Computed values

Y3ScO6 in R-3; r2SCAN meta-GGA; volume per atom: 14.1 Å3/atom
cubic I6 Rb2 Sn1 in Fm-3m; r2SCAN+rVV10; volume per atom: 42.3 Å3/atom; vs experiment: volume = 43.36 Å³/atom (diffraction)
L12 ScAl3 in Pm-3m; r2SCAN meta-GGA; ρ_calc: 3.06 g/cm³; formation energy with respect to competing phases: -83 meV/atom; E_coh: 4.18 eV atom⁻¹; D(EF): 0.30 per eV per atom; vs experiment: density = 3.032 g/cm³ (X-ray density)
beta-Co2SiO4; HSE06 hybrid DFT; net magnetization: 0.00 μB per atom
Ni4(PO4)3 in I-42d; r2SCAN+U; volume per atom: 10.2 Å3/atom
orthorhombic Cr2 Ge5 Ti4 in Ibam; GGA-PBEsol; incompressibility: 163 GPa
triclinic Cs1 S2 Se1 Sn1 in P-1; r2SCAN+rVV10; net magnetization: 0.00 μB per atom
Ag2Au2In in C2/c, (20-1) surface; r2SCAN meta-GGA; surface energy γ: 0.81 J m⁻²
B3 MgTe(100) surface; r2SCAN meta-GGA; surface energy γ: 0.55 J m⁻²
orthorhombic Ge4 Ho3 Pd4 in Immm; r2SCAN meta-GGA; ρ_calc: 9.94 g/cm³; formation energy with respect to competing phases: -7 meV/atom; D(EF): 0.58 per eV per atom
triclinic As1 Bi1 Ni1 O5(001) surface in P-1; r2SCAN+U; surface energy γ: 0.70 J m⁻²
hexagonal Po1 Ti1 in P63/mmc; r2SCAN meta-GGA; E_form: -0.39 eV atom⁻¹
orthorhombic Be1 Hg2 Te3 in Cmc21; r2SCAN meta-GGA; incompressibility: 45 GPa
hexagonal B1 Fe1 Nb1 in P-62m; r2SCAN meta-GGA; E_form: -0.51 eV atom⁻¹
Ti2CoNi in Fm-3m; r2SCAN meta-GGA; E_form: -0.36 eV atom⁻¹
tetragonal Co1 Li1 Mn1 O4 in P4322; r2SCAN meta-GGA; incompressibility: 161 GPa
rhombohedral Fe3 Ir1 Si4 in R3; r2SCAN meta-GGA; volume per atom: 11.7 Å3/atom
orthorhombic Br3 Rb1 Sr1 in Imma; HSE06 hybrid DFT; computed direct gap Eg^dir: 5.59 eV; computed band gap including spin-orbit coupling: 5.43 eV
monoclinic Al1 O4 P1 in P21; DD-r2SCANH; Eg^dir − Eg (DD-r2SCANH): 0.01 eV
CrOF in Pmmn; derived from the RPA on the spins' coupling (on r2SCAN+U's orbitals) (remark: too small to rank the orders); ΔE_RPA = E(FM) − E(lowest antiparallel order): 0.9 meV per magnetic atom
AlCrF6 in Fm-3m; PET-OMat corrected by r2SCAN, by classical dynamics at 300 K; αL(300 K) from MD with a DFT-corrected MLIP: 19.1 ppm/°C
tetragonal Cl2 Na4 O1 in I4/mmm; the RPA on the volume (on PBEsol's orbitals); V0 (RPA): 19.70 Å3/atom
monoclinic Cr2 F5 in C2/c; r2SCAN meta-GGA; shear modulus: 33 GPa; E: 81 GPa
Ag2BeSiS4 in I-4; r2SCAN meta-GGA; incompressibility: 74 GPa